Calculated properties

| crystal | symmetry | theory | volume [Å^3/atom] | measured |
|---|---|---|---|---|
| triclinic La(OH)₃ | P1 | r2SCAN+D4 | 10.3 | - |
| LiGaSiO4 | R3 | r²SCAN | 11.6 | volume 11.64 Å³/atom (diffraction) |